DFT-PBEsol predicts that CuAu-I-type GaAs$_{0.5}$Sb$_{0.5}$ (+2% (001) biaxial strain) has a volume of 26.3 Å³ per atom.
DFT-PBEsol gives BaSe$_{6}$Sn$_{2}$Sr (Imm2, #44) a volume of 28.5 Å³ per atom.
Experiment gives AlN (P63mc) a volume of 10.43 Å³/atom (diffraction). PET-OMat-S (machine-learned potential) predicts that rock-salt aluminum nitride has a volume of 8.4 Å³ per atom.
rev-vdW-DF2 predicts that ordered W$_{0.5}$Mo$_{0.5}$Te$_{2}$ (P$\bar{6}$m2, #187) (+1.5% (0001) biaxial strain) has a volume of 26.2 Å³ per atom.
GFN1-xTB (tight binding) predicts that Nb2S3Se (P-3m1) has a volume of 16.7 Å³ per atom.
Experiment gives NiO (Fm-3m) a volume of 9.12 Å³/atom (diffraction). DFT-PBE predicts that NiO (R-3m) has a volume of 9.2 Å³ per atom.
DFT-PBE gives Ba$_{2}$O$_{6}$SnTi (P4/mmm, #123) (-2.4% (100) biaxial strain) a volume of 13.4 Å³ per atom.
PET-MAD-S 1.6 (machine-learned potential) gives Al$_{2}$As$_{3}$Ga$_{4}$N$_{3}$ (P3m1, #156) (-3% (0001) biaxial strain) a volume of 15.7 Å³ per atom.
PET-OMat-S (machine-learned potential) predicts that CrN$_{3}$NbTi (P$\bar{3}$m1, #164) (uniaxial [0001] strain of +3.6%) has a volume of 9.9 Å³ per atom.
GFN1-xTB (tight binding) predicts that ordered AlP$_{0.5}$As$_{0.5}$ (P3m1, #156) (uniaxial [0001] strain of -1.6%) has a volume of 21.2 Å³ per atom.
DFT-PBEsol gives Cu$_{2}$InO$_{4}$Sc (P312, #149) a volume of 13.2 Å³ per atom.
Experiment gives unstrained ZnS (10-layer polytype, P63mc) a volume of 19.76 Å³/atom (diffraction). Stillinger-Weber (force field) predicts that 10H-ZnS (P63mc) (-1.5% biaxial strain in the (10-10) plane) has a volume of 19.5 Å³ per atom.
As measured, BaZrO3 (Pm-3m) has a volume of 14.73 Å³/atom (diffraction). WC gives cubic barium zirconate a volume of 14.7 Å³ per atom.
rev-vdW-DF2 predicts that MoSSeTe$_{2}$W (P3m1, #156) (+0.5% (0001) biaxial strain) has a volume of 22.2 Å³ per atom.
EAM (force field) predicts that Cu$_{3}$Ni$_{5}$ (I4/mmm, #139) has a volume of 11.2 Å³ per atom.
As measured, InN (P63mc) has a volume of 15.39 Å³/atom (diffraction). DFT (LDA) gives indium nitride (InN) a volume of 15.0 Å³ per atom.
SevenNet-l3i5 (machine-learned potential) predicts that Ca$_{2}$O$_{6}$TiZr (P4/mmm, #123) (under 6 GPa pressure) has a volume of 12.7 Å³ per atom.
DFT-PBEsol predicts that ClCoN$_{2}$Zr (F222, #22) has a volume of 14.6 Å³ per atom.
DFT-PBEsol gives MnPb$_{4}$S$_{2}$Te$_{3}$ (C2/m, #12) (+2% (001) biaxial strain) a volume of 29.1 Å³ per atom.
PET-OMAD-S (machine-learned potential) predicts that Hf5Zr2C7 (C2/m) (-2% biaxial strain in the (100) plane) has a volume of 12.0 Å³ per atom.
In experiments on InP (F-43m), the volume is 25.27 Å³/atom (diffraction). MACE-MPA-0 (machine-learned potential) predicts that NaCl-type indium phosphide has a volume of 21.1 Å³ per atom.
DFT-PBEsol gives SnSi2Ge3 (P3m1) (+2% uniaxial strain along [0001]) a volume of 23.9 Å³ per atom.
Experiment gives BP (F-43m) a volume of 11.77 Å³/atom (diffraction). r2SCAN+rVV10 predicts that boron phosphide (BP) (P6$_{3}$/mmc, #194) has a volume of 16.1 Å³ per atom.
SevenNet-l3i5 (machine-learned potential) gives N$_{8}$TeWZn$_{6}$ (Pm, #6) (uniaxial [001] strain of +2.4%) a volume of 12.9 Å³ per atom.
DFT-PBEsol gives CFeV (P3m1, #156) (uniaxial [0001] strain of -0.8%) a volume of 9.8 Å³ per atom.
In the lab, GaP (F-43m) shows a volume of 20.24 Å³/atom (diffraction). GFN1-xTB (tight binding) gives gallium phosphide (GaP) a volume of 22.5 Å³ per atom.
PBE+D3(BJ) gives NbMoS3Se (P3m1) (-0.5% uniaxial strain along [1-100]) a volume of 18.4 Å³ per atom.
DFT (LDA) gives In$_{4}$O$_{4}$SSe (P$\bar{6}$m2, #187) (-1% (0001) biaxial strain) a volume of 14.7 Å³ per atom.
GFN1-xTB (tight binding) gives Si$_{5}$Sn (C2/m, #12) a volume of 23.3 Å³ per atom.
DFT-PBEsol gives NiV$_{3}$ (Pm$\bar{3}$n, #223) a volume of 12.2 Å³ per atom.
DFT-PBE gives double perovskite Ba$_{2}$MoO$_{6}$Zn a volume of 13.7 Å³ per atom.
PET-OMat-S (machine-learned potential) gives CdCu$_{2}$O$_{4}$Sn (P$\bar{3}$m1, #164) (+1.5% (0001) biaxial strain) a volume of 15.4 Å³ per atom.